crystal  symmetry  system  lab value  functional  remark  result
TiSnSr2O6  I4/m, no. 87  -1% equibiaxial strain in (100)  -  PBEsol  -  wavenumber of the lowest-lying optical phonon at the Brillouin zone centre (negative if imaginary) -67.43 cm⁻¹; one-third of the trace of the high-frequency dielectric tensor 4.962; mean long-wavelength refractive index 2.227
C15 Mn2Zr  Fd-3m, no. 227  -  -  PBEsol  -  volume 13.8 A^3/atom
Se  P3121  -1.5% biaxial strain in the (0001) plane  -  r2SCAN+rVV10  -  m_e* 0.18 m_e
cubic Pb2MgTeO6  -  -0.75% equibiaxial strain in (001)  -  PBEsol  -  ΔE vs. the undeformed cell 1.096 meV per atom; avg. in-plane stress (+ = tension) -1.871 GPa
AlTiAs  Fdd2, no. 43  +3.6% (001) biaxial strain, out-of-plane dimension fixed  -  r2SCAN  -  mean density of states in a window of roughly ±0.2 eV centred on E_F 0.349 states/eV per atom; ΔE vs. the undeformed cell 39.21 meV per atom; avg. in-plane stress (+ = tension) 10.36 GPa
Ni2Co2RuSi10  R3m, no. 160  -  -  PBE  -  mean density of states in a window of roughly ±0.4 eV centred on E_F 0.270 states/eV per atom
NiMnP2S6  C2, no. 5  -2.4% equibiaxial strain in (001)  -  rev-vdW-DF2  -  a-axis lattice constant 5.742 angstrom; unit-cell edge length b 9.957 angstrom; lattice constant c 6.656 angstrom; D_calc 3.346 g cm⁻³; mean NN distance 2.118 angstrom; shortest S–X distance (X in the first shell) 2.031 angstrom
Al2HgCSi  P3m1, no. 156  P = 3 GPa  -  PW91  doubtful  mean density of states in a window of roughly ±0.2 eV centred on E_F 0.363 states/eV per atom
AlGaIn4Sb6  Cm, no. 8  uniaxial [100] strain of +1%  -  PBEsol  -  ΔE vs. the undeformed cell 0.446 meV per atom; uniaxial stress (tension positive) 0.456 GPa
body-centered tetragonal Sn  I4/mmm, no. 139  -  bulk modulus 56.65 GPa (body-centered tetragonal, high-pressure phase, extrapolated to zero pressure, diamond anvil XRD)  r2SCAN  -  bulk modulus B 44 GPa
CuAu-I-type Ga2AsSb  -  -  GaAs0.5Sb0.5 (alloy, F-43m): band gap 0.81 eV  RPBE  -  calculated bandgap 0.00 eV
CoNiO2  R-3m  +1.5% uniaxial strain along [0001]  -  LDA  -  total magnetic moment per atom 0.25 μB per atom
AlB3N4  P3m1, no. 156  -2% equibiaxial strain in (11-20)  -  PBE  -  strain perpendicular to the (11-20) plane 0.808 %
Cu7AgO4  C2/m, no. 12  +4.5% equibiaxial strain in (001)  -  PBE0  -  calculated bandgap 2.50 eV
AlCuCo  Imma, no. 74  P = 12 GPa  -  WC  -  mean density of states in a window of roughly ±0.2 eV centred on E_F 0.585 states/eV per atom; spin polarisation near the Fermi level -38.13 %; maximum spin magnetic moment on a single atom 0.842 Bohr magnetons
Ti  Fm-3m  -  Ti (P63/mmc): volume 17.66 Å³/atom (diffraction)  MACE-MPA-0 (machine-learned potential)  -  volume 17.4 A^3/atom
Cs4ZrSnI12  R-3m  +2.25% biaxial strain in the (11-20) plane, other dimensions held  -  rev-vdW-DF2  -  hole effective mass (harmonic mean over directions) 1.086 m_e
SnPdCuAu  P3m1, no. 156  -  -  PBEsol  -  mean density of states in a window of roughly ±0.2 eV centred on E_F 0.436 states/eV per atom; Fermi velocity averaged over the Fermi surface 7.152 10⁵ m/s
LiNaGe2  Imm2, no. 44  -  -  PET-MAD-S 1.6 (machine-learned potential)  -  volume 27.0 A^3/atom
Ga3P2As  P3m1, no. 156  P = 2 GPa  -  PBE  -  calculated bandgap 1.40 eV
Co3RhFe4  P4/mmm, no. 123  -  -  MACE-MPA-0 (machine-learned potential)  -  polycrystalline shear modulus in the Voigt-Reuss-Hill approximation 98.49 GPa; Young's modulus (Voigt–Reuss–Hill average) 255.8 GPa; C11 365.4 GPa; C12 93.95 GPa; C13 173.3 GPa; C33 292.8 GPa
K3NaH4  Pmmm, no. 47  -  -  PET-OMat-S (machine-learned potential)  -  formation energy per atom -0.19 eV per atom
Zn2HgCdS4  P3m1, no. 156  -  -  PET-OMat-S (machine-learned potential)  -  wavenumber of the lowest-lying optical phonon at the Brillouin zone centre (negative if imaginary) 28.96 cm⁻¹
HfW2NbO8  P2/m  -  -  AM05  -  mean density of states in a window of roughly ±0.4 eV centred on E_F 0.443 states/eV per atom
cubic CsMnF3  Pm-3m  -  ordered moment 4.77 μB (for Mn, 10 K, neutron powder diffraction)  PBEsol  -  polycrystalline shear modulus in the Voigt-Reuss-Hill approximation 31.08 GPa; Young's modulus (Voigt–Reuss–Hill average) 81.07 GPa; maximum spin magnetic moment on a single atom 4.152 Bohr magnetons; Poisson's ratio (Voigt–Reuss–Hill average) 0.304; polycrystalline longitudinal sound velocity 4.623 km/s; transverse acoustic velocity v_T in polycrystalline form 2.452 km/s
Zn7MgO8  Cm, no. 8  -  -  PBE+D3(BJ)  -  hole effective mass (harmonic mean over directions) 0.602 m_e
Y2HfZrO7  Cm  on the lattice of Y2HfGeO7  -  PBEsol  -  mean NN distance 1.986 angstrom; average distance from the Zr site to its 4 nearest neighbors 1.951 angstrom
fluorite CaF2  -  +2% (001) biaxial strain, out-of-plane dimension fixed  CaF2 (Fm-3m): size of the birefringence 0.0025 (evaporated film, from columnar microstructure, optic axis normal to film); unstrained CaF2 (Fm-3m): electronic permittivity 2.04, refractive index 1.434 (at 589 nm)  PBEsol  -  one-third of the trace of the high-frequency dielectric tensor 2.258; mean long-wavelength refractive index 1.502; birefringence Δn (n_e − n_o) -0.007
SiSn  F-43m  -  -  revTPSS  doubtful: it includes the strain energy of another functional's geometry  formation energy per atom 0.16 eV per atom
In5N2As3  C2, no. 5  -  -  HSE06  -  calculated bandgap 0.00 eV
α-FeF3  -  +1.5% equibiaxial strain in (0001)  unstrained FeF3 (R-3c): volume 12.98 Å³/atom (diffraction)  PBE  -  volume 14.7 A^3/atom
α-Co  P6_3/mmc, no. 194  -  saturation moment per atom 1.7 μB (bulk)  LDA  -  total magnetic moment per atom 1.55 μB per atom